Computed values

formula  symmetry  case  theory  calculated minimum direct band gap [eV]  expt.
cubic ZrW<sub>2</sub>O<sub>8</sub>  P2<sub>1</sub>3, #198  r2SCAN-optimized structure  B3LYP  5.59  band gap 4.0 eV (powder)
calcite-type CdCO<sub>3</sub>  -  -  HSEsol  5.64  -
cooperite (PtS)  -  -  OFR2  0.56  band gap 1.4 eV (powder, diffuse reflectance)
SnP<sub>2</sub>S<sub>6</sub>  R3, #146  geometry optimized at the r²SCAN+rVV10 level  DD-RSH-CAM with spin-orbit coupling  2.83  -
scheelite-type ZrGeO<sub>4</sub>  -  -  revPBE  3.87  -
chalcopyrite AgAlTe<sub>2</sub>  -  -  hybrid DFT (HSE06)  2.09  band gap 2.35 eV (chalcopyrite)
wurtz-kesterite Li<sub>2</sub>ZnSnSe<sub>4</sub>  -  -  r2SCAN, corrected for spin-orbit coupling  1.97  band gap 2.0 eV (powder, diffuse reflectance)
wakefieldite (YVO<sub>4</sub>)  -  -  DFT-PBEsol  2.92  band gap 3.7 eV (phosphor host, Eu activated)
Cu4O3  I41/amd  -  BEEF-vdW  0.31  Cu4O3 (paramelaconite, I41/amd): smallest direct gap 1.37 eV (film, 300 K, UV-Vis-NIR transmission and reflectance)
Li<sub>2</sub>WO<sub>3</sub>(TeO<sub>3</sub>)  P2<sub>1</sub>/c, #14  r2SCAN-optimized structure  DD-RSH-CAM with spin-orbit coupling  6.10  -
stannite-type Cu<sub>2</sub>ZnGeSe<sub>4</sub>  -  -  LAK  0.17  Cu2ZnGeSe4 (I-4): band gap 1.38 eV (powder, diffuse reflectance)
Ba<sub>3</sub>Bi<sub>2</sub>TeO<sub>9</sub>  P-3c1, #165  r2SCAN-optimized structure  CAM-B3LYP  6.05  -